DFT-HSE06 run on orthorhombic Mo5Pt in Cmmm finished: calculated E_gap = 0.00 eV
DFT-HSE06 run on Al3B3As4Sb2 in P3m1, +1.5% biaxial strain in the (0001) plane finished: calculated E_gap = 0.00 eV
DFT (LDA) run on MgZrCo in Cmcm, at 6 GPa finished: calculated E_gap = 0.00 eV
GW (G0W0@HSE06) run on hexagonal AgRbTe in P63/mmc finished: calculated E_gap = 1.59 eV
DFT-r2SCAN run on hexagonal GeNbRu in P-6m2 finished: calculated E_gap = 0.00 eV
DFT-PBEsol run on PbCO2Cl in C2/m, -1% biaxial strain in the (010) plane finished: calculated E_gap = 2.75 eV
DFT-HSE06 run on TiSiO4 in Cmmm finished: calculated E_gap = 2.66 eV
MS-B86bl run on InGaSSe in P3m1, +0.75% biaxial strain in the (0001) plane finished: calculated E_gap = 0.75 eV
DFT-HSE06 run on orthorhombic BaGe2O3 in Imma finished: calculated E_gap = 2.09 eV
HISS run on rhombohedral GaIn3N5Sc in R3m finished: calculated E_gap = 2.17 eV
HISS run on hexagonal BaCaSe2 in P63/mmc finished: calculated E_gap = 2.95 eV
DFT-HSE06 run on orthorhombic AgAlCuPt in Pmmm finished: calculated E_gap = 0.00 eV
r2SCAN0 run on tetragonal LaVO4 in I41/amd finished: calculated E_gap = 5.58 eV [measured: LaVO4 (P21/c): optical gap = 3.4 eV (roughly, from a Tauc plot that assumes an indirect gap, at room temperature, by diffuse reflectance, on a polycrystal)]
DFT-HSE06 run on La2TiInO6 in R-3 finished: calculated E_gap = 2.37 eV
DFT-r2SCAN run on trigonal AlB2P3 in P3m1 finished: calculated E_gap = 0.51 eV
DFT-HSE06 run on alpha-B in R-3m finished: calculated E_gap = 2.16 eV [measured: B (β-B, R-3m): band gap = 1.5 eV]
optB88-vdW run on monoclinic Ge3Si3Sn2 in Cm (remark: doubtful: the gap is so narrow that the bands may be crossed or inverted) finished: calculated E_gap = 0.12 eV
DFT-HSE06 run on orthorhombic zirconium germanate (ZrGeO4) in Cmmm, (010)-plane biaxial strain: +0.8% finished: calculated E_gap = 3.02 eV
DFT-r2SCAN run on trigonal AgGa2Pt2 in P-3m1, constrained to the Pt2ZnGa2 lattice finished: calculated E_gap = 0.00 eV
DFT (LDA) run on tetragonal GaIn in P4/mmm, constrained to the InSn lattice finished: calculated E_gap = 0.00 eV
DFT-HSE06 run on ilmenite zinc metastannate finished: calculated E_gap = 3.36 eV [measured: optical gap = 3.7 eV (at an unstated temperature, by optical absorption)]
DFT-r2SCAN run on InAl5N4As2 in R3, +0.8% biaxial strain in the (0001) plane finished: calculated E_gap = 1.09 eV
M11-L run on GaAlB2N4 in R3m finished: calculated E_gap = 3.49 eV
DFT (LDA) run on cubic CdF6MgRb2 in Fm-3m, (001)-plane biaxial strain: +0.75% finished: calculated E_gap = 4.87 eV
DFT-HSE06 run on monoclinic AgBa2Cd2CuS5 in Cm, (001)-plane biaxial strain: +1.5% finished: calculated E_gap = 1.96 eV
HISS run on MgHg2ZnSeTe3 in Cm finished: calculated E_gap = 1.14 eV
DFT-HSE06 run on rhombohedral NiSrZn2 in R3m, constrained to the SrNiCu2 lattice finished: calculated E_gap = 0.00 eV
GW (G0W0@HSE06) run on monoclinic B2Ba2CdO6 in C2/m finished: calculated E_gap = 5.82 eV
HSE12 run on tetragonal RuTa2 in P4/mmm finished: calculated E_gap = 0.00 eV
mTASK run on hexagonal AgAuLi6O2 in P-6m2 finished: calculated E_gap = 1.56 eV
GW (G0W0@LDA) run on cubic cesium calcium bromide, +1% uniaxial strain parallel to [001] finished: calculated E_gap = 6.44 eV
evGW@r2SCAN run on tetragonal AgAsIn2S2 in I-4m2 finished: calculated E_gap = 0.70 eV